Q: What does DFT (PBEsol) give for substitutional Cr on the Fe site (Cr_Fe) in hexagonal FeGe in P6/mmm (1/18 substitution)?
A: The lattice constant a is 4.908 Å, the lattice constant c is 3.981 Å, the mean distance from the doped site to its 10 nearest neighbours is 2.463 Å and the change in volume per atom is 0.754 %.

Q: What does hybrid DFT (HSE06) give for KTlO in C2/m?
A: The lattice constant a is 13.05 Å, the lattice constant b is 3.642 Å, the lattice constant c is 6.321 Å, the density is 5.997 g/cm³, the mean distance to the nearest neighbour is 2.449 Å and the β of the conventional cell is 107.0 °.
As measured, it has a = 12.87, b = 3.621, c = 6.286 Å (structure determination, on the paper's own axes).

Q: What does DFT (r2SCAN) give for Ba2ZnAsSb in P2_1/m?
A: The lattice constant a is 7.891 Å, the lattice constant b is 4.635 Å, the lattice constant c is 10.09 Å and the β of the conventional cell is 106.7 °.

Task: estimate the DFT (r2SCAN) result for Ga2Al5P7 in R3m.
Answer: lattice constant a 3.869 Å and lattice constant c 66.33 Å

Task: estimate the DFT (PBEsol) result for YCu2P2 in P4/nmm.
Answer: lattice constant a 4.049 Å, lattice constant c 9.267 Å, density 6.075 g/cm³, mean distance to the nearest neighbour 2.437 Å and mean distance from Y to its 18 nearest neighbours 3.124 Å

Q: What does DFT (r2SCAN) give for substitutional Pb on the Cu site (Pb_Cu) in MgCu2GeTe4 in I-42m (1/10 substitution)?
A: The lattice constant a is 6.228 Å, the lattice constant c is 12.19 Å, the mean distance from the doped site to its 4 nearest neighbours is 3.094 Å and the change in volume per atom is 3.907 %.

Q: What does DFT (r2SCAN) give for substitutional Ge on the As site (Ge_As) (site 2 of 2) in Al5As4Sb in Cm (1/12 substitution)?
A: The lattice constant a is 7.079 Å, the lattice constant b is 20.44 Å, the lattice constant c is 4.075 Å, the mean distance from the doped site to its 4 nearest neighbours is 2.445 Å and the change in volume per atom is 0.286 %.

Q: What does DFT (PBEsol) give for Rb2LiDyBr6 in P4/mmm?
A: The lattice constant a is 7.640 Å, the lattice constant c is 5.527 Å, the density is 4.220 g/cm³, the mean distance to the nearest neighbour is 2.931 Å and the mean distance from Rb to its 12 nearest neighbours is 3.850 Å.

Task: estimate the DFT (r2SCAN) result for Pb3Bi2S6 in C2/m.
Answer: lattice constant a 13.62 Å, lattice constant b 4.097 Å, lattice constant c 21.12 Å and β of the conventional cell 92.69 °
Measurements on it find a = 13.511, b = 4.085, c = 20.649 Å (crystal structure refinement, on the paper's own axes).

Task: estimate the DFT (r2SCAN) result for substitutional Hg on the In site (Hg_In) (site 1 of 4) in In4Ga2PAs5 in P1 (1/12 substitution).
Answer: lattice constant a 4.178 Å, lattice constant b 8.339 Å, lattice constant c 9.431 Å, mean distance from the doped site to its 4 nearest neighbours 2.611 Å and change in volume per atom -0.117 %

Q: What does HSE06+D3 give for SbAsO3 in P2_1/c?
A: The lattice constant a is 4.589 Å, the lattice constant b is 13.29 Å, the lattice constant c is 6.792 Å, the density is 4.882 g/cm³, the mean distance to the nearest neighbour is 1.822 Å and the β of the conventional cell is 126.5 °.
Experimentally, SbAsO3 (P21/c) has a = 4.576 Å (single crystal, single-crystal XRD, on the paper's own axes).

Q: What does DFT (r2SCAN) give for substitutional Ta on the Mo site (Ta_Mo) in WC-type MoC (1/18 substitution)?
A: The lattice constant a is 2.916 Å, the lattice constant c is 2.823 Å, the mean distance from the doped site to its 6 nearest neighbours is 2.226 Å and the change in volume per atom is 0.605 %.

Q: What does DFT (r2SCAN) give for substitutional In on the Hg site (In_Hg) (next to 1 S, 1 Se and 2 Te) in Hg4SSe2Te in P1 (1/16 substitution)?
A: The lattice constant a is 4.421 Å, the lattice constant b is 7.619 Å, the lattice constant c is 7.642 Å, the mean distance from the doped site to its 4 nearest neighbours is 2.685 Å and the change in volume per atom is 0.937 %.

Q: What does DFT (r2SCAN) give for substitutional Bi on the Ge site (Bi_Ge) (5-fold site) in ZrNi2Ge3 in I4/mmm (1/12 substitution)?
A: The lattice constant a is 3.966 Å, the lattice constant c is 24.14 Å, the mean distance from the doped site to its 5 nearest neighbours is 2.516 Å and the change in volume per atom is 3.475 %.

Task: estimate the DFT (r2SCAN) result for LaScNi2Si2 in P-3m1.
Answer: lattice constant a 4.140 Å, lattice constant c 7.089 Å, density 5.641 g/cm³, mean distance to the nearest neighbour 2.579 Å and shortest distance between two atoms 2.398 Å

Q: What does r²SCAN+D3(BJ) give for substitutional Fe on the Ga site (Fe_Ga) (site 1 of 6) in Ga6TeSe5 in P3m1 (1/18 substitution)?
A: The lattice constant a is 3.817 Å, the lattice constant c is 24.15 Å, the mean distance from the doped site to its 4 nearest neighbours is 2.443 Å and the change in volume per atom is -0.202 %.

Q: What does DFT (PBEsol) give for a slab model of the (100) surface of YZnGa3 (~8 Å thick)?
A: The lattice constant a is 4.157 Å, the lattice constant b is 10.48 Å, the mean distance to the nearest neighbour is 2.624 Å and the height between the outermost atoms is 6.722 Å.

Q: What does DFT (r2SCAN) give for Zr2PtAu3 in P4mm?
A: The lattice constant a is 3.558 Å and the lattice constant c is 8.708 Å.

Q: What does r²SCAN+D3(BJ) give for Ta substituting for Nb in NbWV2S8 in P3m1 (1 in 4)?
A: The lattice constant a is 3.214 Å, the lattice constant c is 24.32 Å, the mean distance from the doped site to its 6 nearest neighbours is 2.439 Å and the change in volume per atom is -0.009 %.

Q: What does DFT (PBEsol) give for Mn substituting for Ge in beta-MoGe2 in I4/mmm (10% Mn)?
A: The lattice constant a is 3.282 Å, the lattice constant c is 8.235 Å, the mean distance from the doped site to its 10 nearest neighbours is 2.684 Å and the change in volume per atom is -0.354 %.

Task: estimate the DFT (PBEsol) result for Sn substituting for I (site 1 of 2) in RbAuI4O12 in C2 (1 in 8).
Answer: lattice constant a 13.12 Å, lattice constant b 5.858 Å, lattice constant c 7.764 Å, mean distance from the doped site to its 3 nearest neighbours 2.025 Å and change in volume per atom -2.178 %

Q: What does DFT (r2SCAN) give for substitutional Te on the Sb site (Te_Sb) (8-fold site) in NaInSb in P1 (1/12 substitution)?
A: The lattice constant a is 4.574 Å, the lattice constant b is 5.903 Å, the lattice constant c is 7.732 Å, the mean distance from the doped site to its 8 nearest neighbours is 3.230 Å and the change in volume per atom is 1.242 %.

Task: estimate the DFT (r2SCAN) result for Ti2RuZn in P4/mmm.
Answer: lattice constant a 3.088 Å and lattice constant c 6.217 Å

Task: estimate the DFT (r2SCAN) result for Sn4Ge11Si in P3m1.
Answer: lattice constant a 4.147 Å and lattice constant c 27.49 Å